DFT results

- tetragonal ZrAl3, (100) surface plane, film 4.0 angstroms in thickness: DFT (PBEsol) work function 3.99 eV; vs experimental value: ZrAl3 (phase not stated): work function 3.31 eV (1400 K, approximate)
- Co1 Ni3 Pt2, thin (100)-oriented layer, thickness: approx. 13 Å, indexing: ordered cell, substitution: Al for outermost Pt: PBE+rVV10L work function 4.80 eV
- Pt4 Se7 Te1, P_Se (site 4 of 7) in a sheet, substitution level 1/14: DFT (PBE) (remark: doubtful) work function 4.97 eV
- TiCoSi [P-62m], (10-10) surface, 10.4 Å film: DFT (r2SCAN) work function 3.98 eV
- Li5 Sn2 [No. 166], (0001) surface plane, film 13.2 angstroms in thickness: DFT (PBEsol) work function 3.43 eV
- In2 Ni3 Sb2 [No. 12], (001) surface plane, film 5.0 angstroms in thickness: DFT (r2SCAN) work function 4.31 eV
- C1 Nb2 [No. 62], (100) surface plane, film 21.7 angstroms in thickness: DFT (PBE) work function 3.31 eV
- MoSi2-type Hf2Cu [I4/mmm], (001) surface, 11.2 Å film: DFT (PBEsol) work function 4.05 eV
- Ni1 Se1, thin (11-20)-oriented layer, roughly 10 Å in thickness, outermost Se sites occupied by S: DFT (PBEsol) work function 5.22 eV
- Ni2TlS2, (101) film, about 7 Å thick, with Se for the outermost S: r²SCAN+rVV10 work function 4.52 eV
- CoPd [R-3m], (10-10) surface, 6.1 Å film: DFT (PBEsol) work function 4.96 eV
- Nb1 Se2 [No. 194], freestanding sheet, 3 monolayers: DFT (LDA) work function 5.83 eV; vs experimental value: Nb1 Se2 (P63/mmc): work function 5.9 eV